Formula & Symmetry & Method & Remark & E$_{f}$ [eV/atom] & experiment \\
\hline
YScAg$_{2}$ & Fm$\bar{3}$m, No. 225 & vdW-DF3-opt2 & - & -0.33 & - \\
ZnHg$_{3}$SeTe$_{3}$ & R3m, No. 160 & MS-B86bl & - & -0.26 & - \\
NaZn$_{2}$AlO$_{4}$ & I$\bar{4}$2m, No. 121 & r²SCAN+D4 & - & -2.26 & - \\
Pt$_{2}$CdGa$_{2}$ & P$\bar{3}$m1, No. 164 & r2SCAN meta-GGA & - & -0.53 & - \\
Ba$_{2}$Zn & Amm2, No. 38 & HSE06 hybrid DFT & doubtful: it includes the strain energy of another functional's geometry & -0.04 & - \\
NaRbSeO$_{4}$ & I$\bar{4}$, No. 82 & DFT (PBEsol) & - & -1.41 & - \\
K$_{5}$AuBi$_{2}$ & R$\bar{3}$m, No. 166 & HSE06 hybrid DFT & - & -0.46 & - \\
KRbIn2As2O & Cm & SevenNet-l3i5+D3(BJ) (machine-learned potential) & - & -0.73 & - \\
Na$_{3}$ClF$_{2}$ & P$\bar{3}$m1, No. 164 & DFT-LDA & - & -2.62 & - \\
Ga$_{4}$NP$_{2}$Sb & P3m1, No. 156 & vdW-DF2 & doubtful: it includes the strain energy of another functional's geometry & -0.03 & - \\
YAgNiB$_{2}$C & I$\bar{4}$m2, No. 119 & N12 & - & -0.25 & - \\
Ti$_{3}$ZrC$_{2}$As$_{2}$ & P3m1, No. 156 & PBEsol+SOC & doubtful: it includes the strain energy of another functional's geometry & -0.96 & - \\
NaC$_{2}$O$_{2}$ & C2/m, No. 12 & OFR2 & - & -0.99 & - \\
WZrTi$_{2}$N$_{4}$ & Pmm2, No. 25 & DFT-LDA & doubtful: it includes the strain energy of another functional's geometry & -1.70 & - \\
Ag3AsS4 & Pmn21 & rev-vdW-DF2 & - & -0.14 & - \\
YHfNb2Ge2 & P4mm & HSE06 hybrid DFT & - & -0.71 & - \\
ZrAuGa & F$\bar{4}$3m, No. 216 & MS2 & - & -0.62 & - \\
V$_{6}$CN$_{5}$ & P$\bar{3}$m1, No. 164 & mBEEF & - & -0.94 & - \\
Mg3Pt2AuGa3 & P-62m & PET-MAD-S 1.6 (machine-learned potential) & doubtful: it relaxed to a cell whose proportions differ from the given one's by over 8% & -0.63 & - \\
Zr$_{4}$Ti$_{3}$NbGe$_{4}$ & I$\bar{4}$2m, No. 121 & r²SCAN+SOC & - & -0.81 & - \\
MnZn$_{12}$ & Im$\bar{3}$, No. 204 & HSE06 hybrid DFT & doubtful & 0.07 & - \\
Cu$_{2}$Ag & P$\bar{3}$m1, No. 164 & HSE06 hybrid DFT & - & 0.10 & - \\
Sr6GeO8 & Fm-3m & r2SCAN meta-GGA & - & -2.76 & - \\
In$_{3}$GaAsSb$_{3}$ & Pm, No. 6 & PET-OMat-S (machine-learned potential) & - & -0.13 & - \\
GeIBr2 & C2/m & PET-OMat-S+D3(BJ) (machine-learned potential) & - & -0.76 & - \\
NiAg$_{3}$ & Pmmm, No. 47 & DFT-LDA & - & 0.17 & - \\
Mg2Ga2Se5 & P-3m1 & PET-MAD-S 1.6+D3(BJ) (machine-learned potential) & - & -1.06 & - \\
RbCs$_{2}$As & Fm$\bar{3}$m, No. 225 & PET-MAD-S 1.6 (machine-learned potential) & - & -0.34 & - \\
In2GaP3 & Cmc21 & r2SCAN meta-GGA & doubtful: two programs disagree under PBEsol & -0.40 & - \\
NbVB$_{2}$ & Amm2, No. 38 & DFT-LDA & - & -0.82 & - \\
orthorhombic SiS$_{2}$ & - & RPA@r²SCAN & - & -0.87 & formation enthalpy -250 kJ/mol (298 K, thermochemical tables) \\
HfTaS3Se & #156 & r²SCAN+rVV10 & - & -1.43 & - \\